{"formula": "K2TiBr4I2", "sg": "C2/m", "xc": "SCAN", "directionally averaged hole effective mass (harmonic mean) [mₑ]": 1.201, "median energy of optical excitations [eV]": 4.568}
{"formula": "Ti3Fe2Pd", "sg": "No. 123", "case": "+3% biaxial strain in the (001) plane", "xc": "SG4", "average DOS within approximately ±0.2 eV of the Fermi level [states/eV per atom]": 0.891, "energy relative to the unstrained structure [meV/atom]": 16.34, "direction-averaged in-plane stress σip (positive for tension) [GPa]": 5.791}
{"formula": "C6H22Br4N2Sn", "sg": "No. 2", "xc": "PET-MAD-S 1.6+D3(BJ) (machine-learned potential)", "average volume per atom [Å³/atom]": 11.3}
{"formula": "VO2(R)", "case": "+2.4% shear strain between [110] and [001]", "xc": "PBEsol", "average DOS within approximately ±0.2 eV of the Fermi level [states/eV per atom]": 0.505, "degree of spin polarisation around EF [%]": 82.82, "maximum local spin moment [μ_B]": 1.017, "energy relative to the unstrained structure [meV/atom]": 2.336, "shear stress σs [GPa]": 3.214}
{"formula": "Sr2ScRuO6", "sg": "No. 2", "xc": "PBEsol", "density [g/cm3]": 5.535, "mean nearest-neighbour distance [Å]": 2.071, "a [Å]": 5.601, "lattice parameter b [Å]": 5.602, "c lattice constant [Å]": 5.612, "mean Sc-site bond distance (CN = 6) [Å]": 2.067}
{"formula": "Co3NiCu2", "sg": "P4mm", "xc": "PET-OMat-S (machine-learned potential)", "lowest optical-branch frequency at the BZ center (negative for an imaginary mode) [cm-1]": 98.94}
{"formula": "K2PbMnV2O8", "sg": "No. 164", "xc": "N12", "maximum local spin moment [μ_B]": 4.366}
{"formula": "C20H16Br4FeS8Se8", "sg": "No. 2", "xc": "HSE06+D3(BJ)", "maximum local spin moment [μ_B]": 4.027}
{"formula": "C6H6Br2N2O", "sg": "No. 2", "xc": "HSE06+D3(BJ)", "calculated minimum direct band gap [eV]": 3.966}
{"formula": "MgHgZnTe3", "sg": "No. 44", "case": "+3.6% shear strain between [010] and [001]", "xc": "DD-r²SCANH", "calculated electronic band gap [eV]": 1.53}
{"formula": "SbPSe4", "sg": "No. 2", "xc": "vdW-DF-C09", "calculated electronic band gap [eV]": 1.01}
{"formula": "ScGaB2O6", "sg": "No. 148", "xc": "PBEsol", "elastic stiffness coefficient c13 [GPa]": 112.5, "elastic stiffness coefficient c33 [GPa]": 236.2, "elastic stiffness coefficient c44 [GPa]": 83.82, "Poisson's ratio (Voigt–Reuss–Hill average)": 0.285, "longitudinal wave velocity of the polycrystalline aggregate [km s⁻¹]": 8.658, "transverse wave speed cT in a polycrystalline solid [km s⁻¹]": 4.749}
{"formula": "TiSb2O6F2", "sg": "P-3m1", "xc": "AK13", "calculated minimum direct band gap [eV]": 2.481}
{"formula": "Cu2Ge", "sg": "No. 62", "xc": "LDA", "average volume per atom [Å³/atom]": 12.6}
{"formula": "TlGaSSe", "sg": "No. 186", "case": "+3.6% uniaxial strain along [11-20], other dimensions held", "xc": "HSE06+D3", "calculated minimum direct band gap [eV]": 0.798, "energy relative to the unstrained structure [meV/atom]": 7.445, "stress along the uniaxial loading direction (positive for tension) [GPa]": 2.537}
{"formula": "NbRu2Zn", "sg": "No. 225", "xc": "r²SCAN", "elastic stiffness coefficient c44 [GPa]": 112.3, "Poisson's ratio (Voigt–Reuss–Hill average)": 0.329, "longitudinal wave velocity of the polycrystalline aggregate [km s⁻¹]": 5.859, "transverse wave speed cT in a polycrystalline solid [km s⁻¹]": 2.960, "elastic-constant Debye temperature TD [K]": 404.7}
{"formula": "LiNCO", "sg": "No. 160", "xc": "DD-RSH-CAM", "calculated minimum direct band gap [eV]": 9.005}
{"formula": "CHI3", "sg": "P63", "case": "at 3 GPa", "xc": "rVV10", "directionally averaged hole effective mass (harmonic mean) [mₑ]": 0.561}
{"formula": "Al7P2BiSb4", "sg": "No. 160", "xc": "r²SCAN", "formation energy [eV atom⁻¹]": -0.28}
{"formula": "FeGe2F6", "sg": "No. 2", "case": "-3% biaxial strain in the (001) plane, other dimensions held", "xc": "r²SCAN+rVV10", "mean nearest-neighbour distance [Å]": 1.884, "minimum first-shell distance around Fe [Å]": 2.004, "longest Fe–neighbour distance in the first coordination sphere [Å]": 2.075}
{"formula": "Co2Pd3Ni3", "sg": "No. 47", "xc": "r²SCAN", "incompressibility [GPa]": 192}
{"formula": "Sc4PdAg2Ga", "sg": "No. 166", "xc": "PBEsol", "average DOS within approximately ±0.2 eV of the Fermi level [states/eV per atom]": 0.819, "arithmetic mean of the Voigt and Reuss shear moduli [GPa]": 36.06, "E_Hill [GPa]": 96.38, "elastic stiffness coefficient c11 [GPa]": 154.9, "elastic stiffness coefficient c12 [GPa]": 77.21, "elastic stiffness coefficient c13 [GPa]": 62.31}
{"formula": "LaAgSbF", "sg": "P4/nmm", "case": "-3% uniaxial strain along [001]", "xc": "PET-MAD-S 1.6 (machine-learned potential)", "average volume per atom [Å³/atom]": 21.3}
{"formula": "Li2O", "sg": "Fm-3m", "xc": "LDA", "average volume per atom [Å³/atom]": 7.8, "experimental value": "volume 8.19 Å³/atom (diffraction)"}
{"formula": "FeIr2", "sg": "No. 164", "case": "spins parallel", "xc": "BEEF-vdW", "net magnetization [Bohr magnetons per atom]": 0.87}
{"formula": "MnZn4Cd2", "sg": "No. 139", "xc": "r²SCAN", "remark": "not the ground state", "average DOS within approximately ±0.2 eV of the Fermi level [states/eV per atom]": 0.479, "degree of spin polarisation around EF [%]": -30.64, "maximum local spin moment [μ_B]": 3.677}
{"formula": "CsCoC4O4", "sg": "No. 82", "xc": "PBEsol", "average volume per atom [Å³/atom]": 18.8}
{"formula": "CuZnHgBS4", "sg": "No. 82", "case": "on the lattice of CuZnHgBSe4", "xc": "PBEsol", "remark": "doubtful: the gap is so narrow that the bands may be inverted", "CBM effective mass [mₑ]": 0.07}
{"formula": "Mo3Al2C", "sg": "P4132", "case": "+1.5% biaxial strain in the (110) plane", "xc": "PBEsol", "average DOS within approximately ±0.4 eV of the Fermi level [states/eV per atom]": 0.658, "energy relative to the unstrained structure [meV/atom]": 6.144, "direction-averaged in-plane stress σip (positive for tension) [GPa]": 5.121}
{"formula": "U2NiZnSn2", "sg": "P-6m2", "case": "+2% biaxial strain in the (0001) plane", "xc": "PBEsol", "average DOS within approximately ±0.2 eV of the Fermi level [states/eV per atom]": 1.315, "degree of spin polarisation around EF [%]": 28.09, "energy relative to the unstrained structure [meV/atom]": 6.238, "direction-averaged in-plane stress σip (positive for tension) [GPa]": 3.113}
{"formula": "NiTe2", "sg": "No. 166", "xc": "r²SCAN+D3(BJ)", "average volume per atom [Å³/atom]": 25.0, "experimental value": "NiTe2 (P-3m1): volume 22.94 Å³/atom (diffraction)"}
{"formula": "BaSrZr2O6", "sg": "Amm2", "xc": "SCAN", "CBM effective mass [mₑ]": 0.52}